Simulation summary

We ran DFT (r2SCAN) on wurtzite lanthanum nitride in P6_3mc and found that its magnetic moment is 0.00 μB/atom. When perovskite praseodymium scandate is calculated with DFT (r2SCAN) (remark: 4f moments left out), the magnetic moment is 0.00 μB/atom. When CrO14P4V in P1 is calculated with r²SCAN+U (remark: the magnetic order is undecided), the magnetic moment is 0.15 μB/atom. When Ni4P2Y in P4_2/mnm is calculated with DFT (r2SCAN), the magnetic moment is 0.00 μB/atom. As measured, Cu2MnSnS4 (I-42m) has a saturation moment per atom of 0.5875 μB (in a saturating field, 1.4 K, vibrating-sample magnetometry). We ran DFT (r2SCAN) on stannite-type copper manganese tin sulfide and found that its magnetic moment is 0.00 μB/atom. When HfW in Pm-3m is calculated with DFT (r2SCAN), the magnetic moment is 0.00 μB/atom. When Ca2S5Zn3 in I-4m2 is calculated with hybrid DFT (HSE06), the magnetic moment is 0.00 μB/atom. We ran r²SCAN+rVV10 on silicon ditelluride in Ibam and found that its magnetic moment is 0.00 μB/atom. When Cr3RhN in Pm-3m is calculated with r²SCAN+rVV10, the magnetic moment is 0.00 μB/atom. We ran r²SCAN+rVV10 on NaSc3(H2PO3)6(HPO3)2 in P-1 and found that its magnetic moment is 0.00 μB/atom. We ran r²SCAN+rVV10 on K2Pd2Sn in P-3m1 and found that its magnetic moment is 0.00 μB/atom. We ran DFT (PBEsol) on bismuth ruthenate pyrochlore and found that its magnetic moment is 0.00 μB/atom. We ran r²SCAN+rVV10 on BiSTe in C2/m and found that its magnetic moment is 0.00 μB/atom. We ran DFT (r2SCAN) on Ga3O6Si in R-3 and found that its magnetic moment is 0.00 μB/atom. We ran r²SCAN+rVV10 on Co2AsTe2 in P63/mmc and found that its magnetic moment is 0.00 μB/atom. When TbCu2In in Fm-3m is calculated with DFT (PBEsol) (remark: 4f moments left out), the magnetic moment is 0.00 μB/atom. We ran DFT (r2SCAN) on CuMg6Rh5 in Immm and found that its magnetic moment is 0.00 μB/atom. We ran DFT (r2SCAN) on K4MgMo3O12 in P-1 and found that its magnetic moment is 0.00 μB/atom. When strontium aluminate in P2_1 is calculated with hybrid DFT (HSE06), the magnetic moment is 0.00 μB/atom. We ran HSEsol on AgSSb in Pnma and found that its magnetic moment is 0.00 μB/atom. When LiMnO2 in Pmmn is calculated with r²SCAN+U, the magnetic moment is 0.00 μB/atom. We ran r²SCAN+rVV10 on HfTiN2 in P4/mmm and found that its magnetic moment is 0.00 μB/atom. We ran DFT (r2SCAN) on Al2IrLi in Fm-3m and found that its magnetic moment is 0.00 μB/atom. We ran r²SCAN+U on Sr6Y3Cu8FeO22 in Pmm2 and found that its magnetic moment is 0.00 μB/atom.